Simulation summary

Calculations on HgInTeI [#156] with rVV10 yield a mean electron mass of 0.14 m_e. With PET-OMAD-S (machine-learned potential), we obtain for Ga<sub>5</sub>N<sub>3</sub>Sb<sub>2</sub> [#160] a lowest optical phonon at the zone centre (negative if imaginary) of -31.51 cm⁻¹. Calculations on In<sub>2</sub>Ga<sub>2</sub>GeO<sub>8</sub> [#12] (-2% biaxial strain parallel to (001)) with DFT (r2SCAN) yield a volume of 12 Å³/atom. Calculations on FeRhPtAu<sub>5</sub> [#25] with rev-vdW-DF2 (remark: doubtful: it includes the strain energy of another functional's geometry) yield an energy of formation of 0.1 eV/atom. With PET-OMAD-S (machine-learned potential), we obtain for Sc8AlInBi2N4 [Imm2] (+3% biaxial strain in the (001) plane) an energy relative to the unstrained cell of 17.54 meV/atom and a mean in-plane stress, positive in tension of 5.316 GPa. Calculations on HgN3 [P21/c] (at 2 GPa) with rev-vdW-DF2 yield a mean electron mass of 1.34 m_e. Calculations on La<sub>2</sub>RuAlO<sub>6</sub> [#148] with WC yield a density of states within about 0.2 eV of the Fermi level of 0.462 states/eV per atom, a spin polarisation near the Fermi level of -84.64 % and a largest spin moment on one atom of 0.668 μB. With DFT (r2SCAN), we obtain for TaCr<sub>2</sub>AlC<sub>2</sub> [#194] an energy of formation of -0.4 eV/atom. With HSE06+D3, we obtain for C2H8Cl2N4Te2Zn [P-1] a calculated smallest direct gap of 3.828 eV. With MGGAC, we obtain for C<sub>14</sub>H<sub>6</sub>Br<sub>2</sub>O<sub>2</sub> [#2] a mean electron mass of 4.70 m_e. Calculations on ZrTi2PdSi4 [Pm] with DFT (r2SCAN) yield a density of states within about 0.2 eV of the Fermi level of 0.418 states/eV per atom. With MACE-MPA-0 (machine-learned potential), we obtain for FePbSi [#46] (remark: not the ground state) a lowest optical phonon at the zone centre (negative if imaginary) of 60.81 cm⁻¹. Calculations on FeNi9Zn2 [P4/mmm] (at 2.5 GPa) with PET-OMat-S (machine-learned potential) yield a volume of 11 Å³/atom. With MACE-MPA-0 (machine-learned potential), we obtain for Co<sub>3</sub>Cu<sub>3</sub>Al<sub>2</sub> [#38] (+1.5% biaxial strain parallel to (001)) a volume of 12 Å³/atom. With RPA@r2SCAN, we obtain for VRe [#74] an energy of formation of -0.3 eV/atom. Calculations on Fe<sub>3</sub>Pd<sub>5</sub> [#123] (under uniaxial strain of -0.8% in the [100] direction) with MEAM (force field) yield an energy relative to the unstrained cell of 0.529 meV/atom and a uniaxial stress, positive in tension of -1.558 GPa. With DFT (r2SCAN), we obtain for gamma-lead tetragermanate a shear modulus (Hill average) of 50.87 GPa, a Young's modulus (Hill average) of 133.6 GPa, a Poisson's ratio (Hill average) of 0.313, a longitudinal speed of sound in a polycrystal of 5.596 km/s and a transverse speed of sound in a polycrystal of 2.919 km/s. With rSCAN, we obtain for In<sub>2</sub>Sn [#225] (remark: doubtful: it includes the strain energy of another functional's geometry) an energy of formation of 0.1 eV/atom. With vdW-DF, we obtain for LiSbO3 [R-3c] a mean electron mass of 0.52 m_e. Calculations on Pt<sub>2</sub>NiGa [#123] with DFT (PBEsol) yield a transverse speed of sound in a polycrystal of 2.353 km/s and an elastic Debye temperature of 329.8 K. With DFT (r2SCAN), we obtain for tetragonal gadolinium orthoniobate a largest spin moment on one atom of 6.750 μB. Calculations on Ga<sub>2</sub>O<sub>3</sub> (gallium sesquioxide) [#62] (+2.25% [100] uniaxial strain, lateral dimensions fixed) with EV93 yield a calculated band gap of 1.9 eV. Experiment gives unstrained Ga2O3 (C2/m) a band gap of 4.85 eV (300 K). Calculations on Li<sub>2</sub>SiTe<sub>3</sub> [#44] with DFT (r2SCAN) yield a mean electron mass of 0.32 m_e. With DFT (PBEsol), we obtain for Zn<sub>6</sub>SnSSe<sub>6</sub> [#160] (remark: doubtful) a mean electron mass of 0.36 m_e. Calculations on CuMnO<sub>2</sub> [#2] (under uniaxial strain of +1% in the [100] direction) with DFT (r2SCAN) yield a hole mass (harmonic mean over directions) of 2.202 m_e, a largest spin moment on one atom of 3.709 μB, an energy relative to the unstrained cell of 0.654 meV/atom and a uniaxial stress, positive in tension of 2.118 GPa. In experiments on unstrained CuMnO2 (triclinic, magnetically ordered, P-1), the ordered moment is 3.05 μB (powder, for Mn, earlier neutron diffraction). With hybrid DFT (HSE06), we obtain for SnHf2S2Se4 [P3m1] a calculated smallest direct gap of 2.109 eV. Calculations on AlGaS2Te [Pmm2] (+3% shear strain between [100] and [001]) with DFT (r2SCAN) (remark: doubtful) yield a mean electron mass of 0.54 m_e. Calculations on Ta<sub>3</sub>WTi<sub>2</sub>C<sub>6</sub> [#164] (under uniaxial strain of +1% in the [11-20] direction) with hybrid DFT (HSE06) yield a density of states within about 0.4 eV of the Fermi level of 0.261 states/eV per atom, an energy relative to the unstrained cell of 1.762 meV/atom and a uniaxial stress, positive in tension of 5.303 GPa. With DFT (PBEsol), we obtain for MgZn<sub>4</sub>S<sub>3</sub>Se<sub>2</sub> [#160] a hole mass (harmonic mean over directions) of 0.358 m_e. With PET-OMat-S (machine-learned potential), we obtain for Pd7Sb [Fm-3m] a shear modulus (Hill average) of 37.89 GPa, a Young's modulus (Hill average) of 104.8 GPa, an elastic constant C11 of 174.9 GPa, an elastic constant C12 of 136.4 GPa, an elastic constant C44 of 59.44 GPa and a Poisson's ratio (Hill average) of 0.383. Calculations on Ti<sub>3</sub>Co<sub>5</sub>Al<sub>4</sub> [#25] with AM05 yield a net moment of 0.1 μB/atom. Calculations on Hf2NbTe6 [C2/m] with r2SCAN+D3(BJ) yield a density of states within about 0.2 eV of the Fermi level of 0.487 states/eV per atom.